lead iron tantalate (I4/m); DFT-PBEsol (remark: not the ground state); largest local magnetic moment (spin contribution): 3.920 μB; vs observed: Pb2FeTaO6 (alloy, R3m): ordered moment 3.08 μB (for Fe, 10 K, neutron powder diffraction)
Fe4NiAl5 (P4/mmm), Ag substituting for Ni, 1 in 4; DFT-PBEsol; a-axis length: 2.875 angstrom; lattice parameter c: 14.19 angstrom; average nearest-neighbor distance at the 8-coordinate dopant site: 2.606 angstrom; relative change in volume per atom: 1.669 %
ZrRuRhGa (F-43m), (110) facet, 8.8 Å film; DFT-PBEsol; surface energy σ: 2.16 J/m^2
double perovskite MgLa2ZrO6; DFT-PBEsol (remark: without LO-TO splitting); highest Γ-point phonon frequency: 668 cm⁻¹